Calculated properties

TmMnO3 in P63cm by r2SCAN meta-GGA -> gain of a non-collinear order over the lowest collinear one 7.0 meV per magnetic atom, gain of a non-collinear order with the crystal held 7.0 meV per magnetic atom, gain of a non-coplanar order over the lowest flat or collinear one 0.0 meV per magnetic atom, gain of the lowest order found, collinear or not, over the try's own 7.0 meV per magnetic atom, angle between the nearest spins that lie on no one line 120 °, lead of the lowest order, collinear or not, over parallel spins 62 meV per magnetic atom
cubic LiMg6ScO8 in Fm-3m by HSE06 hybrid DFT -> calculated band gap 6.66 eV
In31SbTe32S16 in Cm by HSEsol -> calculated band gap 1.37 eV
hexagonal CdS by HSE06 hybrid DFT -> calculated least direct gap 2.20 eV, calculated band gap with spin-orbit coupling 2.17 eV [lab value: band gap = 2.42 eV, band gap = 2.4 eV (bulk)]
Te2O5 in P21 by r2SCAN+rVV10 -> mean electron mass 1.07 electron masses
(1 1 0)-oriented cubic Bi3ScO6 surface in Ia-3 by r2SCAN meta-GGA -> surface energy 0.28 J/m²
Ru3Rh13 in Amm2 by r2SCAN meta-GGA -> net moment 0.00 μB per atom
tetragonal Sc4Ir3Zn in I4/mmm by r2SCAN meta-GGA -> bulk modulus 151 GPa
A15 Ta3Sn by r2SCAN meta-GGA -> density 14.82 g/cm³, energy above competing phases 0 meV/atom, cohesive energy 6.87 eV/atom, states at Fermi level 1.21 per eV per atom
Ba3Bi5 in Fdd2 by r2SCAN+rVV10 -> elongation of the equilibrium shape 1.05, flatness of the equilibrium shape 1.11, share of the equilibrium shape on its main form of face 28 %, mean surface energy of the equilibrium shape 0.517 J/m², formation energy of a 5 nm particle -0.742 eV per atom, sphericity of the equilibrium shape 0.95
hexagonal CaAgPb in P-6m2 by r2SCAN meta-GGA -> volume 25.7 Å³ per atom
orthorhombic KNaGeO3 in Pna2_1 by HSE06 hybrid DFT -> volume 14.8 Å³ per atom